Compound, Space group, Functional, Result, lab value
TiNbFe4Sn2, "P4/mmm, #123", PBEsol, crystallographic density D_x 9.13 g/cm3; DOS(E_F) 0.51 per eV per atom, -
TaBeB, "P-6m2, #187", r2SCAN, crystallographic density D_x 11.26 g/cm3; decomposition energy (negative if stable) -82 meV per atom; cohesive energy E_c 6.71 eV/atom; DOS(E_F) 0.06 per eV per atom, -
Y5C3P, "Cmcm, #63", r2SCAN, cell volume per atom 19.3 Å³ per atom, -
Co3B7O13Br, "Cc, #9", r2SCAN, net magnetic moment μ 0.38 Bohr magnetons per atom, -
LaIn3O6, "P-3m1, #164", r2SCAN, cell volume per atom 14.6 Å³ per atom, -
LaScHfO5, Pnma, r2SCAN, crystallographic density D_x 6.98 g/cm3; decomposition energy (negative if stable) 99 meV per atom; cohesive energy E_c 7.32 eV/atom, -
cubic antiperovskite Ca3AsN, -, r²SCAN+rVV10, cell volume per atom 21.1 Å³ per atom, Ca3AsN (Pnma): volume = 21.45 Å³/atom (diffraction)
BaGa3SbO5, "P1, #1", r2SCAN, cell volume per atom 16.2 Å³ per atom, -
OsSb2O6, "C2/c, #15", HSE06, cell volume per atom 12.8 Å³ per atom, -
Sr2Th4H13(001) slab, "Pmm2, #25", r2SCAN, surface formation energy 0.94 J/m^2, -
Fe2O(PO4), "I4_1/amd, #141", r²SCAN+U, highest magnetic moment on any atom 3.80 μB; net magnetization 0.00 T; energy gain of the FM state over the most stable alternative spin configuration -53 meV per magnetic atom, "Fe2O(PO4) (Pnma): ordered moment = 4.22 μB (for Fe, the larger of two iron sites, at 12.1 K)"
Ag3RuCl6, "C2/m, #12", r²SCAN+rVV10, cell volume per atom 22.4 Å³ per atom, -